DFT results

Compound, Space group, Case, Theory, Remark, Result, experiment
ScBiSb2Te6, -, "sheet, +1.5% biaxial strain in its plane", DFT-LDA, doubtful, ionization potential (IP) 5.1 eV, -
Cu3CTe, "Amm2, orthorhombic", -, r²SCAN, -, average DOS within approximately ±0.2 eV of the Fermi level 0.467 states/eV per atom, -
Hf3Ti5N8, "Pmmm, orthorhombic", uniaxial strain ε = +1.6% along [100], GGA-PBE, -, cell volume per atom 11 Å3/atom, -
ScAlO3, "Cm, monoclinic", -, GGA-PBEsol, -, cell volume per atom 11 Å3/atom, "ScAlO3 (Pnma): volume = 9.30 Å³/atom (293 K, diffraction)"
YSc2InN4, P2/m, +0.5% uniaxial strain along [001], r²SCAN, -, electron effective mass m* 0.33 m₀, -
Sc3AlO6, "R-3, rhombohedral", -, MACE-MPA-0 (machine-learned potential), -, cell volume per atom 11 Å3/atom, -
Ca4Fe2O7, "Cmce, orthorhombic", -, PBE+U, -, formation energy per atom -2.7 eV atom⁻¹, -
KLiTaNbO6, C2, -, MACE-MPA-0 (machine-learned potential), -, formation energy per atom -2.7 eV atom⁻¹, -
SnGeSi6, "P-42m, tetragonal", -, GFN1-xTB (tight binding), without LO-TO splitting, highest-frequency Γ mode without LO–TO splitting 445 cm-1, -
InP, -, -, GGA-PBE, -, theoretical energy band gap 0.6 eV, "band gap = 1.35 eV (sphalerite, at Γ)"
Mg2Cd2S3Se, "Cmmm, orthorhombic", -, GGA-PBE, -, lowest zone-center optical phonon frequency (negative if imaginary) 15.95 cm-1, -
rock salt LiCl, -, "ε_biax = +3% in the (111) plane, all other strains zero", GW (G0W0@LDA), -, theoretical Eg (direct) 8.762 eV, "unstrained LiCl (NaCl structure, Fm-3m): band gap = 9.4 eV"